Crystal, Symmetry, System, experiment, Method, Remark, "Calculated direct gap Eg,dir [eV]"
Mg₂Cd₂SeTe₃, Cm, +1.6% uniaxial strain parallel to [001], -, DFT (PBEsol), -, 1.191
ferroelectric orthorhombic zirconia, -, +2.4% uniaxial strain parallel to [100], "unstrained ZrO2 (monoclinic, P21/c): smallest direct gap 5.3 eV (electron energy loss spectroscopy)", HSE06@PBE, -, 6.014
Ba₂SnTiO₆, P4/mmm, at a pressure of 16 GPa, -, DFT (PBE), -, 2.179
stishovite (silica), -, +2.4% shear deformation between [001] and [100], "unstrained SiO2 (P42/mnm): optical gap 8.75 eV (single crystal, 290 K, optical absorption threshold)", GW (G₀W₀@PBE), -, 7.533
alpha-tungsten trioxide, P4/nmm, -, "WO3 (P21/c): smallest direct gap 3.5 eV (direct optical gap, photoelectrochemical)", hybrid DFT (HSE06), -, 1.693
tetragonal perovskite barium titanate, -, +2% uniaxial strain parallel to [100], "unstrained BaTiO3 (tetragonal, P4mm): smallest direct gap 3.05 eV (single crystal, 298 K, from k^2 extrapolation, optical absorption edge)", GW (G₀W₀@PBE), -, 3.708
GaBN2, Pmm2, on the lattice of AlBN2, -, vdW-DF, -, 2.383
ordered Ga₀.₇₅Al₀.₂₅P, Amm2, +0.75% (001) biaxial strain, -, PBE0@PBE, -, 2.815
SnZrO₃, Pm-3m, using the PbZrO₃ cell parameters, -, HSE06@PBE, -, 2.723
Ge₃Hf₃N₈, C2, -, -, DFT (PBE), -, 1.812
InGaAl₂N₄, P3m1, +3% uniaxial strain parallel to [0001], -, GW (G₀W₀@PBE), -, 1.744
K₄ScTaCl₁₂, R-3m, -, -, hybrid DFT (HSE06), -, 2.775
Sb2Se3, Pnma, +2% uniaxial strain along [010], "unstrained Sb2Se3 (orthorhombic, Pnma): smallest direct gap 1.17 eV (298 K)", HSE06@PBE, -, 1.203
α-platinum dioxide, P-3m1, "(0001) in-plane biaxial strain of +3.6%, no out-of-plane cell relaxation", -, DFT (r2SCAN), -, 2.036
vanadium pentoxide, Pmmn, -, "smallest direct gap 2.3 eV (powder, diffuse reflectance)", hybrid DFT (HSE06), -, 3.429
TiPBr, P3m1, -1% (0001) biaxial strain, -, DFT (r2SCAN), -, 1.429
Na3PAs2Br2, Fmm2, -, -, PBE+D4, -, 0.854
MgCdZn₃Se₅, R3m, -, -, RPBE, -, 1.395
ordered CdS₀.₁₂₅Se₀.₈₇₅, Pm, +4.5% shear deformation between [100] and [010], -, DFT-LDA, -, 0.445
ordered Ge₀.₅Si₀.₅O₂, I-4, "(110) in-plane biaxial strain of +2.4%, no out-of-plane cell relaxation", -, revTPSS, -, 5.059
InGaO₃, Cm, +3% uniaxial strain parallel to [001], "unstrained InGaO3 (β-Ga2O3 type, C2/m): band gap 3.3 eV (approximate)", rSCAN, -, 1.794
copper gallium sulfide, I-42d, using the CuInS₂ cell parameters, "unstrained CuGaS2 (chalcopyrite, I-42d): band gap 2.38 eV (298 K)", DFT (PBE), doubtful: the gap is so narrow that the bands may be crossed or inverted, 0.115
InGaSe2, I222, +3.6% biaxial strain in the (001) plane, -, hybrid DFT (HSE06), -, 0.692
Al₁₂P₆As₃BiSb₂, P1, -, -, DFT (PBEsol), -, 0.607